Computed values

Pb3SnSSe3 (Cm, #8) by GLLB-SC (remark: doubtful) => hole mass (harmonic mean over directions) 0.186 m_e
Cd2Zn3O5 (Cm) by GW (G0W0 from HSE06) => computed band gap 1.82 eV [experimental value: Cd0.4Zn0.6O (alloy, wurtzite, P63mc): optical gap = 2.95 eV (direct, electrodeposited polycrystalline film, optical transmission)]
LiNbO2 (P63/mmc) by r²SCAN => lattice constant a 2.903 Å, lattice constant c 10.42 Å, density 5.760 g/cm³, mean distance to the nearest neighbour 2.116 Å, shortest distance from O to its first shell of neighbours 2.109 Å, longest distance from O to its first shell of neighbours 2.136 Å [experimental value: a = 2.906, c = 10.447 Å (hexagonal, X-ray powder diffraction)]
NaBeP (P63/mmc) by PBEsol (remark: without LO-TO splitting) => highest zone-center phonon 656 cm-1
BaSrCa2Sn2 (Pmn21, #31) by LDA => energy of mixing from BaCaSn and SrCaSn in the Pnma structure 3.214 meV/atom
TiWCu (P4/nmm, #129), +2.4% biaxial strain in the (110) plane by LDA => density of states within about 0.2 eV of the Fermi level 0.558 states/eV per atom
HfSnSe4 (P-3m1), 1 + 1 superlattice by r2SCAN+D3(BJ) => lattice thermal conductivity across the c axis at 300 K 10.30 W/(m K)
MgBeZn4Te6 (P3m1, #156) by r²SCAN => density 5.165 g/cm³, mean distance to the nearest neighbour 2.610 Å, lattice constant a 4.306 Å, lattice constant c 21.23 Å, mean distance from the Te site to its 4 nearest neighbours 2.644 Å
Ru3PtAl4 (Pmmm, #47), on the lattice of Ru3NiAl4 by r²SCAN => resistivity at 300 K 8.3 μΩ cm
SrLaZnIn (F-43m, #216) by r²SCAN => resistivity at 300 K 59.7 μΩ cm
BaCaSnBi (Pmmm, #47) by MS-B86bl => density of states within about 0.2 eV of the Fermi level 0.498 states/eV per atom, mean Fermi velocity 7.783 10⁵ m/s
Mg2PbSe3 (C2/m, #12) by r²SCAN => highest zone-centre vibration of the computed cell 300.0 cm⁻¹
InBr2I (C2/m, #12) by rev-vdW-DF2 (remark: without LO-TO splitting) => highest zone-center phonon 157 cm-1
CaYAg2Ge2 (P-3m1, #164) by PET-OMat-S (machine-learned potential) => formation energy -0.53 eV/atom
Rb2AgAsF6 (Fm-3m, #225) by DD-r2SCANH => computed band gap 5.61 eV
Ga2SnPbSe2 (R3m) by SCAN+rVV10 (remark: doubtful: the cells may differ in a second way, such as a distortion that only some of them made, so their differences needn't come from the stated change) => formation energy -0.24 eV/atom
BeCd4S2Se3 (Imm2, #44) by r²SCAN (remark: without LO-TO splitting) => highest zone-center phonon 476 cm-1
MgCdZnTe3 (Cm, #8) by mTASK => electron effective mass 0.20 m_e
Ta4Mo (R-3m), +1.5% uniaxial strain along [11-20] by SevenNet-l3i5 (machine-learned potential) => lowest optical phonon at the zone centre (negative if imaginary) 92.40 cm⁻¹
MAX-phase V2CGe, +2.25% shear strain between [1-100] and [11-20] by HSE06 => density of states within about 0.2 eV of the Fermi level 0.409 states/eV per atom
LaCa4Mg (P4/mmm, #123) by GAM => volume 38.2 Å³/atom
CdInGaSe2Te2 (C2, #5), at 1 GPa by r²SCAN => lattice constant a 8.490 Å, lattice constant b 11.36 Å, lattice constant c 6.095 Å, density 5.517 g/cm³, mean distance to the nearest neighbour 2.540 Å, shortest distance from Ga to its first shell of neighbours 2.427 Å
Pb3Hg3S4Se2 (P3m1, #156) by LDA (remark: doubtful: it includes the strain energy of another functional's geometry) => formation energy -0.24 eV/atom
Mg2HgZn5Se8 (P3m1, #156), +3% uniaxial strain along [11-20] by SevenNet-0 (machine-learned potential) => volume 25.5 Å³/atom
Ti5Ir (Cmmm, #65) by RPA@r2SCAN => formation energy -0.34 eV/atom
As4Se5 (P21/m, #11) by HSE06+D3(BJ) => volume 25.7 Å³/atom
ZnS (zinc monosulfide) (R3m, #160), +4.5% biaxial strain in the (0001) plane by r2SCAN+D3(BJ)-ATM => computed smallest direct gap 2.326 eV [experimental value: unstrained ZnS (cubic, F-43m): band gap = 3.68 eV (298 K)]
TiPt (Cmcm, #63) by PBEsol => density of states within about 0.2 eV of the Fermi level 0.886 states/eV per atom, mean Fermi velocity 2.644 10⁵ m/s, Drude plasma energy (mean over directions) 3.673 eV, resistivity times mean free path, ρλ (mean over directions) 12.43 10⁻¹⁶ Ω m²
In3GaP3As (Pm, #6), at 4 GPa by HSE06 => volume 23.7 Å³/atom
EuGe2-type calcium disilicide (P-3m1, #164) by LDA => volume 20.1 Å³/atom [experimental value: volume = 22.25 Å³/atom (diffraction)]
MgNiO2 (Pmmm), -4.5% uniaxial strain along [001], other dimensions held by r²SCAN => highest zone-centre vibration of the computed cell 650.3 cm⁻¹, largest spin moment on one atom 1.555 μB, energy relative to the unstrained cell 25.17 meV/atom, uniaxial stress, positive in tension -21.61 GPa
Pb3ZnSe4 (I-42m, #121) by HSE06 => volume 35.2 Å³/atom